Relaxed structures from a DFT study of 2H-WS2 (P63/mmc) with C on 2.08% of the S sites (7.7×10²⁰ cm⁻³); bulk layered crystal, periodic array of neutral dopants, at the undoped r2SCAN+rVV10 lattice

They can include metastable forms, forms that only their symmetry keeps from distorting, and reference structures, such as a clean host or a free molecule. Many lattices were held, and may come from another functional.

A doped cell (1 C, 47 S and 24 W atoms), relaxed in r2SCAN+rVV10 on the undoped crystal's lattice:
72
Lattice="0 -10.9829 0 -9.5115 -5.4914 0 0 0 -12.4942" pbc="T T T"
S -6.342 -12.817 -10.925
S -7.924 -10.073 -10.925
S -4.756 -10.071 -10.925
S -1.586 -10.072 -10.925
S -6.341 -7.325 -10.924
S -3.171 -7.326 -10.925
S 0 -7.327 -10.924
S -7.927 -4.58 -10.925
S -4.756 -4.58 -10.925
S -1.589 -4.582 -10.925
S -3.172 -1.834 -10.924
S 0 -1.831 -10.925
W -7.927 -11.902 -9.357
W -4.757 -11.902 -9.358
W -6.342 -9.156 -9.357
W -3.171 -9.156 -9.359
W -0.001 -9.157 -9.358
W -7.927 -6.411 -9.357
W -4.756 -6.41 -9.358
W -1.585 -6.41 -9.358
W -6.342 -3.665 -9.359
W -3.171 -3.665 -9.358
W -0.001 -3.665 -9.364
W -1.586 -0.92 -9.357
S -6.342 -12.817 -7.793
S -7.932 -10.069 -7.792
S -4.757 -10.071 -7.793
S -1.586 -10.072 -7.793
S -6.341 -7.326 -7.792
S -3.17 -7.326 -7.793
S -0.001 -7.326 -7.792
S -7.926 -4.581 -7.793
S -4.756 -4.579 -7.793
S -1.581 -4.577 -7.793
S -3.171 -1.835 -7.792
S 0 -1.84 -7.792
S -9.507 -14.66 -4.703
S -7.947 -11.872 -4.689
S -4.766 -11.888 -4.704
S -3.166 -9.15 -4.707
S -6.37 -9.141 -4.69
S -7.931 -6.439 -4.689
S -4.736 -6.396 -4.704
S -1.555 -6.38 -4.689
S -6.337 -3.66 -4.707
S -3.132 -3.65 -4.689
S -1.572 -0.947 -4.689
C -9.506 -9.151 -4.046
W -9.507 -12.829 -3.135
W -6.35 -12.811 -3.14
W -3.181 -12.803 -3.135
W -4.759 -10.054 -3.141
W -1.588 -10.078 -3.14
W -7.955 -10.047 -3.103
W -9.507 -7.359 -3.102
W -6.321 -7.311 -3.136
W -3.152 -7.319 -3.14
W -7.915 -4.587 -3.139
W -4.743 -4.563 -3.14
W -1.547 -4.555 -3.102
S -9.507 -14.664 -1.576
S -7.927 -11.916 -1.565
S -4.77 -11.885 -1.576
S -1.601 -11.891 -1.565
S -3.166 -9.151 -1.581
S -6.322 -9.136 -1.566
S -7.902 -6.4 -1.565
S -4.732 -6.394 -1.576
S -1.575 -6.425 -1.565
S -6.336 -3.659 -1.581
S -3.18 -3.645 -1.566
S -9.507 -9.151 -1.438
